According to SevenNet-l3i5 (machine-learned potential), MgFePt2 (P4/mmm) (+0.5% biaxial strain in the (001) plane) (remark: doubtful: it relaxed to a cell whose proportions differ from the given one's by over 8%) has a strain-induced change in total energy of 0.573 meV atom⁻¹ and a mean biaxial stress (tension positive) of 1.221 GPa. When Cs2TeBr4I2 (alloy, Fm-3m) is measured, the optical gap is 1.73 eV (300 K, UV-visible absorption onset). According to optPBE-vdW, Cs2TeBr4I2 (I4/mmm) has a calculated energy gap of 1.51 eV.